Calculated properties

Compound, Space group, Case, Theory, Remark, Result, lab value
Hf3TaNb2Au2, I4mm, -, PBEsol, -, K_0 161 GPa, -
LaCuSnS3, P21/m, -, PET-OMAD-S (machine-learned potential), -, atomic volume 22.4 Å3/atom, -
MoTiSiGe3, C2, -2.25% biaxial strain in the (010) plane, r2SCAN+SOC, -, DOS within ~0.2 eV of E_F 0.290 states/eV per atom; E(ε) − E(0) 16.89 meV per atom; mean in-plane stress σ_∥ (positive = tensile) -8.722 GPa, -
Sn₂Ge₂S₂TeSe, #6, -, r2SCAN+rVV10, -, lattice constant a 4.543 angstrom; unit cell dimension b 3.946 angstrom; lattice parameter c 11.36 angstrom; ρ 5.325 g cm⁻³; average distance from each atom to its closest neighbor 2.604 angstrom; angle between the a and c axes of the conventional cell 90.22 deg, -
GaAl₂NP₂, #156, +0.5% biaxial strain in the (0001) plane, HSE06, -, atomic volume 17.0 Å3/atom, -
ZnAsSe, #164, -, PBEsol, -, lowest optical phonon frequency at Γ (imaginary shown as negative) 27.64 cm⁻¹, -
Ta₃Rh₅, #65, -, SevenNet-0 (machine-learned potential), -, E_form -0.56 eV per atom, -
CsKTe, #166, -, LDA, -, E_form -1.05 eV per atom, -
HfV₂C₂, #166, -, r2SCAN+SOC, -, DOS within ~0.2 eV of E_F 0.377 states/eV per atom, -
Ti₅Pt₃, #229, on the lattice of Ti5Rh3, HSE06, -, DOS within ~0.2 eV of E_F 0.576 states/eV per atom, -
CuAg, #187, -, PBEsol, -, DOS within ~0.2 eV of E_F 0.307 states/eV per atom; mean carrier speed at the Fermi energy 11.10 10⁵ m/s; arithmetic mean of the Voigt and Reuss shear moduli 41.87 GPa; polycrystalline Young's modulus (Hill) 113.8 GPa; stiffness matrix element C11 190.1 GPa; stiffness matrix element C12 118.6 GPa, -
Pb4SeTe3, Pmmm, -, HSE06, -, computed bandgap 0.76 eV, -
CsNaLiTaS₄, #82, -, r²SCAN, doubtful, harmonic mean of the directional hole effective masses 1.593 mₑ, -
MnFe₂Al₃, #123, -, AM05, -, atomic volume 11.8 Å3/atom, -
FeC₂N₂SeS, #8, -, vdW-DF2, not the ground state; doubtful: the cell isn't fully relaxed, atomic volume 18.5 Å3/atom, -
Mg₃BN₃, #123, -2.4% uniaxial strain along [110], MS1, -, atomic volume 10.6 Å3/atom, unstrained Mg3BN3 (P63/mmc): volume 12.46 Å³/atom (diffraction)
Cs₃Au₂Cl₂Br₃, #139, -, rMS-RPBEl, -, atomic volume 42.4 Å3/atom, -
CaPbHfZrO₆, #8, -, r2SCAN+rVV10, -, E_form -3.21 eV per atom, -
Na₂HgS₂, #139, -, PET-OMat-S (machine-learned potential), without LO-TO splitting, ω_max(Γ) 357 cm⁻¹, -
Heusler MnCo₂Sn, -, -1.5% uniaxial strain along [110], PBEsol, -, magnetization M 1.25 μ_B/atom, unstrained MnCo2Sn (Fm-3m): saturation moment per atom 1.27 μB (saturation magnetisation)
SrPdIn, #187, -, r2SCAN+SOC, -, DOS within ~0.2 eV of E_F 0.633 states/eV per atom; mean carrier speed at the Fermi energy 5.835 10⁵ m/s, -
ordered Sc₀.₈₇₅In₀.₁₂₅N, #65, -, r2SCAN+rVV10, -, E_form -1.98 eV per atom, -
A15 V₃Sb, -, -, MS1, -, atomic volume 14.8 Å3/atom, volume 14.71 Å³/atom (diffraction)
ordered In₀.₅Al₀.₅N, #156, -1.5% uniaxial strain along [0001], HSE06, -, computed minimum direct energy gap 1.857 eV, "In0.5Al0.5N (alloy, wurtzite, P63mc): optical gap 2.56 eV (film, sputtered on sapphire, degenerate n-type 10^20-10^21 cm-3, Burstein-Moss shifted)"
HgMg₃S₂Te₂, #160, -, optB88-vdW, doubtful: the gap is so narrow that the bands may be inverted, harmonic mean of the directional hole effective masses 0.164 mₑ, -
Pb₆CdSe₇, #139, -, PBEsol, without LO-TO splitting, ω_max(Γ) 174 cm⁻¹, -
Ti₂Bi, #139, -, r2SCAN+rVV10, doubtful: it includes the strain energy of another functional's geometry, E_form -0.22 eV per atom, -
MoSiGe, #153, +0.75% biaxial strain in the (0001) plane, PET-MAD-S 1.6 (machine-learned potential), -, lowest optical phonon frequency at Γ (imaginary shown as negative) 150.1 cm⁻¹, -
rock-salt InN, #225, -1.6% biaxial strain in the (110) plane, r²SCAN, -, lowest optical phonon frequency at Γ (imaginary shown as negative) 286.4 cm⁻¹, -
ordered Ta₀.₅Nb₁.₅Se, #99, +1.5% biaxial strain in the (001) plane, LDA (VWN), -, DOS within ~0.2 eV of E_F 0.592 states/eV per atom, -
MoZn₂Ga, #123, -, PBEsol, -, atomic volume 14.1 Å3/atom, -
Cu₂CdVS₂Se₂, #42, -, HISS, -, atomic volume 21.4 Å3/atom, -